Simulation summary

With LDA, we obtain for SiGe [P3m1] a cell volume per atom of 20.7 Å³ per atom.
Calculations on HfTiZr2O8 [I-42m] (-0.75% uniaxial strain along [001]) with r²SCAN yield a cell volume per atom of 10.9 Å³ per atom.
With PBEsol, we obtain for Mg2SnGeO6 [R3] (+1.6% uniaxial strain along [1-100]) a cell volume per atom of 10.6 Å³ per atom.
As measured, PbZrO3 (Pbam) at ambient pressure has a volume of 14.25 Å³/atom (300 K, diffraction). Calculations on cubic lead zirconate (at 4 GPa) with CHGNet 0.3.0 (machine-learned potential) yield a cell volume per atom of 14.6 Å³ per atom.